Calculated properties

| compound | symmetry | case | theory | remark | computed energy band gap [eV] | lab value |
|---|---|---|---|---|---|---|
| Ir$_{8}$Mg | - | (110) slab, about 12 Å thick ({100} on the underlying cubic axes), with Pt for the outermost Ir | HISS | - | 0.00 | - |
| OsSrO$_{3}$ | C2/m | (001) slab, 8.2 Å film | HSE06 hybrid DFT | - | 0.76 | - |
| Mo$_{2}$W$_{2}$V$_{7}$ | C2/m | (100) slab, 16.2 Å film | HSE06 hybrid DFT | - | 0.00 | - |
| ReTl$_{2}$Br$_{6}$ | C2/m | - | HSEsol | not the ground state | 1.92 | - |
| NiRhLaP$_{2}$ | P4/nmm | (100) slab, 6.1 Å film | r2SCAN+rVV10 | - | 0.00 | - |
| Mg$_{4}$Ra$_{4}$SbP$_{3}$H$_{4}$ | P3m1 | - | SCAN0 | - | 3.36 | - |
| Al$_{3}$Au$_{2}$AgSc$_{3}$ | P31c | - | rMS-RPBEl | - | 0.00 | - |
| ZrRb$_{2}$Br$_{5}$Cl | I4mm | - | MS1 | - | 3.23 | - |
| Pt$_{4}$BaSi$_{4}$ | I4/m | (100) slab, 4.2 Å film | r2SCAN+SOC | - | 0.00 | - |
| BiAg$_{2}$O$_{3}$ | Pc | - | HSE06 hybrid DFT | - | 1.79 | BiAg2O3 (orthorhombic Pnn2): band gap = 1.25 eV (ceramic, spectroscopic ellipsometry) |
| AgScBaS$_{2}$Se | Cmcm | (110) slab, 3.8 Å film | HSE06 hybrid DFT | - | 1.98 | - |
| AlAu | P6$_{3}$/mcm | - | r2SCAN+SOC | - | 0.00 | AlAu (monoclinic B31, P21/m): band gap = 0 eV (metallic, no gap) |
| LaYFe2CGe2 | Cm | (010) surface, 6.0 Å film | HSE06 hybrid DFT | - | 0.00 | - |
| Ca2MnBr6 | C2/m | sheet, 2 layers | HSE06 hybrid DFT | - | 4.64 | - |
| CuAuPt$_{2}$ | R$\bar{3}$m | - | HSE06 hybrid DFT | - | 0.00 | - |
| Sn$_{2}$InPd$_{8}$ | Immm | - | HSE06 hybrid DFT | - | 0.00 | - |
| NiPt$_{2}$CoFe$_{4}$ | P4mm | (110) slab, 9.4 Å film | HSE06 hybrid DFT | - | 0.00 | - |
| Au3In5Sb | Imm2 | (010) surface, 13.9 Å film | BEEF-vdW | - | 0.00 | - |
| Y3AgAl3Ge2 | P-62m | - | BLYP | - | 0.00 | - |
| Zn$_{2}$SnCdTe$_{4}$ | C2/m | (100) slab, 20.5 Å film | DFT (PBEsol) | - | 0.00 | - |
| IrBaAs$_{2}$ | Cmcm | - | HSE12 | - | 0.00 | - |
| InTeS | Cmcm | (010) surface, 13.8 Å film | HSE12s+SOC | - | 0.00 | - |
| Ag2Au2Sn | Cm | - | PBEsol+D3 | - | 0.00 | - |
| Mg2SnO4 | Pbam | - | DFT-LDA | - | 3.00 | - |
| Pt$_{5}$U | F$\bar{4}$3m | - | HISS | - | 0.00 | band gap = 0 eV (AuBe5 type, C15b, a metal, no gap) |
| Al$_{3}$Ga$_{8}$ | C2/m | (100) slab, 4.3 Å film | DFT (PBEsol) | - | 0.00 | - |
| AlGa$_{4}$As$_{5}$ | Imm2 | (100) slab, 8.1 Å film | HSE06@PBE | - | 1.69 | Al0.2Ga0.8As (alloy, F-43m): band gap = 1.76 eV (film, low temperature, -400 mV bias, photocurrent onset) |
| BaLaAu2Sn2 | P-3m1 | (11-20) surface, 9.6 Å film | vdW-DF-C09 | - | 0.00 | - |
| BiScS$_{2}$ | - | (010) slab, about 7 Å thick ({11-20} on the underlying hexagonal axes), with La for the outermost Sc | r2SCAN meta-GGA | doubtful: the cells may differ in a second way, such as a distortion that only some of them made, so their differences needn't come from the stated change | 0.30 | - |
| Sn$_{3}$Rh$_{2}$IrSc$_{3}$ | P$\bar{6}$2m | (10$\bar{1}$0) slab, 19.2 Å film | r2SCAN+SOC | - | 0.00 | - |
| PtCoSr$_{2}$O$_{6}$ | I4/m | (100) slab, 7.9 Å film | HSE06 hybrid DFT | doubtful: the run may have ended in a false, metastable or unconverged electronic or spin state | 0.00 | - |
| BiCaLi | Pnma | (100) slab, 11.5 Å film | HSE12s | - | 0.88 | - |